Computed values

As measured, AlSb (F-43m) has a smallest direct gap of 2.3 eV (300 K). We ran HSE06@PBE on AlSb (#216) and found that its computed minimum direct band gap is 2.248 eV.

We ran DFT (PBEsol) on TaRuCo2 (#123) (remark: without LO-TO splitting) and found that its highest optical phonon frequency at Γ is 239 1/cm.

We ran WC on NbAl (I41/amd) and found that its electronic density of states near the Fermi level (within about 0.2 eV) is 0.544 states/eV per atom and its average Fermi velocity is 4.336 10⁵ m/s.

When Sc3BPb (Pm-3m) is measured, the volume is 19.75 Å³/atom (diffraction). When antiperovskite Sc3BPb is calculated with DFT (PBEsol), the volume per atom is 19.9 Å3/atom.

We ran DFT (PBEsol) on BeZn2S2Se (#156) and found that its frequency of the lowest Γ-point optical mode (negative values denote imaginary frequencies) is 57.79 1/cm, its relative permittivity εr (electronic contribution, averaged over directions) is 6.213 and its mean long-wavelength refractive index is 2.493.

We ran AM05 on WRu2Al (#225) (remark: without LO-TO splitting) and found that its highest optical phonon frequency at Γ is 324 1/cm.

We ran DFT (PBEsol) on rock-salt LaSe and found that its electronic density of states near the Fermi level (within about 0.4 eV) is 0.587 states/eV per atom, its arithmetic mean of the Voigt and Reuss shear moduli is 35.53 GPa, its E_VRH is 92.58 GPa, its second-order elastic constant C11 is 199.9 GPa, its second-order elastic constant C12 is 17.37 GPa and its second-order elastic constant C44 is 16.56 GPa.

Experiment gives unstrained Ga0.5In0.5P (alloy, F-43m) a band gap of 1.85 eV (direct). When InGaP2 (#156) (+2.4% [0001] uniaxial strain) is calculated with LAK, the computed minimum direct band gap is 1.198 eV.

When ZrHf3N4 (#221) is calculated with DFT (r2SCAN), the bulk modulus K is 278 GPa.

As measured, In (I4/mmm) at ambient pressure has a volume of 26.14 Å³/atom (diffraction). We ran DFT (LDA) on face-centered tetragonal In (external pressure of 4 GPa) and found that its volume per atom is 22.9 Å3/atom.

When ZrTiNb2N4 (#119) is calculated with revPBE (remark: doubtful: it includes the strain energy of another functional's geometry), the ΔEf is -1.40 eV atom⁻¹.

When ZrTiNi2Sn2 (#115) is calculated with DFT (PBE), the computed VBM–CBM gap is 0.46 eV.

When HfTiC2 (#123) is calculated with DFT (PBEsol), the direction-averaged ρλ is 25.30 10⁻¹⁶ Ω m², the in-plane ρ0 × λ (⊥ c) is 25.73 10⁻¹⁶ Ω m², the (ρλ)_c is 24.48 10⁻¹⁶ Ω m², the Voigt-Reuss-Hill Poisson ratio ν_VRH is 0.204, the polycrystalline longitudinal sound velocity is 7.317 km s⁻¹ and the transverse wave speed cT in a polycrystalline solid is 4.464 km s⁻¹.

In experiments on Ta2Si (I4/mcm), the band gap is 0 eV (metallic, no gap). When Ta2Si (#140) is calculated with DFT (PBE), the computed VBM–CBM gap is 0.00 eV.

Measurements on unstrained SiC (3C, F-43m) find a hole mass of 0.45 m_e and a Young's modulus of 410 GPa (polycrystal). Measurements on unstrained SiC (zinc blende (3C, beta), F-43m) find a shear modulus of 192 GPa (quoted earlier experiment). When 3C-SiC (-1% [001] uniaxial strain) is calculated with DFT (PBEsol), the hole effective mass (harmonic mean over directions) is 0.492 m_e, the arithmetic mean of the Voigt and Reuss shear moduli is 188.0 GPa, the E_VRH is 441.5 GPa, the energy relative to the unstrained structure is 1.068 meV atom⁻¹ and the uniaxial stress (tension positive) is -3.127 GPa.

We ran DFT (PBE) on TaW2N3 (#187) (remark: doubtful: it includes the strain energy of another functional's geometry) and found that its ΔEf is -0.40 eV atom⁻¹.

We ran DFT (PBEsol) on wurtzite GaN (P63mc) (+0.8% biaxial strain in the (11-20) plane) (remark: doubtful) and found that its ε⊥ (normal to the (11-20) plane) is -0.504 %.

We ran DFT (LDA) on LaRuSi3 (#107) and found that its ΔEf is -0.76 eV atom⁻¹.

Experiment gives unstrained ZnS (F-43m) a volume of 20.51 Å³/atom (diffraction). We ran DFT (PBE) on zinc-blende ZnS ((001) in-plane biaxial strain of -1%) and found that its volume per atom is 20.0 Å3/atom.

When NiAs-type AuSn ((11-20) in-plane biaxial strain of -1.6%) is calculated with PW91, the electronic density of states near the Fermi level (within about 0.2 eV) is 0.345 states/eV per atom, the average Fermi velocity is 11.11 10⁵ m/s, the energy relative to the unstrained structure is 3.733 meV atom⁻¹ and the average in-plane stress (tensile positive) is -1.692 GPa.

When TiPtSi (F-43m) is calculated with GW (G0W0 from PBE), the computed minimum direct band gap is 2.349 eV.

When ScInAl2N4 (#160) is calculated with DFT (PBEsol), the volume per atom is 10.1 Å3/atom.

When VB2 (P6/mmm) at ambient pressure is measured, the volume is 7.82 Å³/atom (diffraction). We ran DFT (PBEsol) on AlB2-type VB2 (external pressure of 15 GPa) and found that its volume per atom is 7.3 Å3/atom.

We ran DFT (LDA) on brucite MgH2O2 (+1% [11-20] uniaxial strain) and found that its computed minimum direct band gap is 4.294 eV.

We ran GW (G0W0 from PBE) on GaBP2 (P-4m2) (at 4.5 GPa) and found that its computed VBM–CBM gap is 1.00 eV.

When ScB2 (P6/mmm) is measured, the Debye temperature is 550 K (calorimetric, low temperature, acoustic modes only convention, low-temperature heat capacity). We ran DFT (PBEsol) on AlB2-type ScB2 and found that its second-order elastic constant C33 is 381.9 GPa, its second-order elastic constant C44 is 195.3 GPa, its Voigt-Reuss-Hill Poisson ratio ν_VRH is 0.123, its polycrystalline longitudinal sound velocity is 11.21 km s⁻¹, its transverse wave speed cT in a polycrystalline solid is 7.351 km s⁻¹ and its θD from the mean sound velocity is 1118 K.

We ran DFT (r2SCAN) on MoTaW2 (#123) and found that its θD from the mean sound velocity is 361.2 K.

We ran DFT (PBEsol) on cadmium thiogallate (CdGa2S4) (external pressure of 1.5 GPa) and found that its bulk modulus K is 48 GPa.

When TiTaGe2 (#123) is calculated with DFT (PBEsol), the intrinsic resistivity at 300 K is 45.0 μΩ·cm.

In experiments on unstrained NbC (Fm-3m), the zone-centre TO phonon is 17 THz (zone-centre optical mode, TO and LO not distinguished). We ran DFT (PBEsol) on B1 NbC (-1.2% [110] uniaxial strain) (remark: without LO-TO splitting) and found that its highest optical phonon frequency at Γ is 555 1/cm.

We ran DFT (PBE) on Si2GeSn (#42) (-0.5% [010] uniaxial strain) and found that its volume per atom is 26.3 Å3/atom.

When tetragonal Pt2Si (external pressure of 2.5 GPa) is calculated with DFT (PBEsol), the electronic density of states near the Fermi level (within about 0.2 eV) is 0.250 states/eV per atom, the average Fermi velocity is 10.48 10⁵ m/s, the arithmetic mean of the Voigt and Reuss shear moduli is 70.88 GPa, the E_VRH is 193.8 GPa, the second-order elastic constant C11 is 329.9 GPa and the second-order elastic constant C12 is 229.3 GPa.